pyrite-type CdO2, V(O)^{×}, 24-atom host supercell, Cd-rich regime
functional: PET-OMat-S+D3(BJ) (machine-learned potential)
formation energy: -0.3 eV

EuRh2Ge2(1 0 0) slab (space group No. 139), film 8.2 angstroms in thickness
functional: r2SCAN
magnetic moment: 1.4 μB/atom

NbCoNiAl (space group No. 216)
functional: HSE06
remark: doubtful: it includes the strain energy of another functional's geometry
formation energy: -0.5 eV/atom

CdI2-type HfSe2, Re(Hf), 1/18 substitution
functional: GW (G0W0 from r2SCAN)
calculated widest gap near the Fermi level: 0.982 eV
calculated gap between filled and empty levels: 0.982 eV
experiment: undoped HfSe2 (P-3m1): band gap = 1.1 eV

Ba5SbP2 (space group No. 69)
functional: HSEsol
density of states within about 0.4 eV of the Fermi level: 0.445 states/eV per atom

Ga3TeSeS (space group Cm), sheet, 2 layers
functional: rVV10
cleavage energy: 0.3 J/m2

AgInP2Se6 (space group P-31c), sheet, 1 layer
functional: r2SCAN+D3(BJ)
formation energy: -0.2 eV/atom

In3Ga3As4Sb2 (space group No. 6), In(Ga)^{×} (site 2 of 3), 24-atom supercell
functional: PBEsol
calculated gap between filled and empty levels: 0.000 eV

Ir2Si (space group No. 62), Li(Si), 1/8 substitution
functional: r2SCAN
substitution energy: 1.2 eV

Mo3VSe8 (space group No. 25), v(Mo)^{×} (site 3 of 3), 24-atom supercell
functional: r2SCAN
density of states within about 0.4 eV of the Fermi level: 0.621 states/eV per atom

Ga5Al3P6As2 (space group Cm), Pb substituting for Al (next to 3 As and 1 P), 1 in 6
functional: MACE-MPA-0 (machine-learned potential)
substitution energy: 1.9 eV

La4NS3Cl3 (space group No. 186), Ge(N), 1/4 substitution
functional: HSE06
remark: doubtful: it includes the strain energy of another functional's geometry
substitution energy: 6.5 eV

Be2Cd2SnPb3As8 (space group No. 5)
functional: r2SCAN
density: 6.275 g/cm³
mean distance to the nearest neighbour: 2.431 Å
lattice constant a: 8.362 Å
lattice constant b: 11.97 Å
lattice constant c: 8.367 Å
β of the conventional cell: 90.01 °

TlInCl6 (space group No. 5)
functional: vdW-DF-C09
volume: 26 Å³/atom

Au2Cu(0 1 0) slab (space group No. 62), film 6.0 angstroms in thickness
functional: r2SCAN
remark: doubtful: it includes the strain energy of another functional's geometry
surface energy: 1.2 J/m2

TiCu7Al5 (space group No. 5), Si(Al) (next to 6 Cu), 1/10 substitution
functional: HSE06
substitution energy: 0.2 eV

PrTeCl (space group No. 129), Se(Cl), Se doping level: 25%
functional: HSEsol
calculated widest gap near the Fermi level: 0.617 eV
calculated gap between filled and empty levels: 0.000 eV

CeNiSb2 (space group No. 129), V(Ce)^{×}, 32-atom supercell
functional: r2SCAN
density of states within about 0.4 eV of the Fermi level: 1.675 states/eV per atom

cubic BaRuO3
functional: optB88-vdW
density of states within about 0.4 eV of the Fermi level: 0.684 states/eV per atom
spin polarisation near the Fermi level: -0.91 %
largest spin moment on one atom: 0.924 μB

Sr2Rh3Pt (space group No. 166), Rh(Pt)^{×}, 24-atom supercell
functional: vdW-DF-cx
density of states within about 0.4 eV of the Fermi level: 1.061 states/eV per atom

Ca8Y (space group No. 139)
functional: LDA
calculated band gap: 0.0 eV

TaPtNiCu (space group No. 119)
functional: EAM (force field)
elastic constant C44: 85.46 GPa
Poisson's ratio (Hill average): 0.384
longitudinal speed of sound in a polycrystal: 4.126 km/s
transverse speed of sound in a polycrystal: 1.790 km/s
elastic Debye temperature: 254.1 K

Ti3MoN2 (space group C2/m), (100) surface, 4.2 Å film
functional: HSE06
density of states within about 0.2 eV of the Fermi level: 0.434 states/eV per atom

Ti2CoCu3Al2 (space group No. 6), Ti(Al)^{×} (5-fold site), 32-atom supercell
functional: HSE06
density of states within about 0.4 eV of the Fermi level: 0.454 states/eV per atom

Nb5Se4 (space group No. 87), Ce(Nb) (12-fold site), 1/15 substitution
functional: r2SCAN
substitution energy: 1.1 eV

GaBNP (space group C2/m), sheet, 5 layers
functional: HSE06+D3
electron affinity: 3.7 eV

B6AlInSb6As2 (space group Fmm2)
functional: LDA
calculated band gap: 0.0 eV

Zn2Cd3STe4 (space group P1)
functional: PET-MAD-S 1.6 (machine-learned potential)
volume: 30 Å³/atom

CrFeSi (space group No. 216)
functional: r2SCAN
formation energy: 0.0 eV/atom

Cs5CuBi2 (space group R-3m)
functional: HSE06
volume: 48 Å³/atom

Hf8CN5 (space group No. 8), O(i)^{×}, 28-atom supercell
functional: LDA
density of states within about 0.4 eV of the Fermi level: 0.417 states/eV per atom

LiBi (space group No. 123)
functional: r2SCAN+SOC
calculated band gap: 0.0 eV
experiment: band gap = 0 eV (α, L1_0, a metal, no gap)